DFT results

[r2SCAN] Mg2Hf2AsP3 in Pm: volume per atom = 19.2 Å^3/atom
[Hartree-Fock] thiogallate-type CdAl2Se4: volume per atom = 28.4 Å^3/atom [measured: volume 25.20 Å³/atom (diffraction)]